Q: What does r²SCAN-L give for MgGeS2 (R-3m) (remark: doubtful)?
A: The mean electron effective mass is 0.35 electron masses.

Task: estimate the DFT (r2SCAN) result for IrSi (P4/nmm).
Answer: volume 13.9 Å³ per atom
Experimentally, IrSi (Pnma) has a volume of 13.99 Å³/atom (diffraction).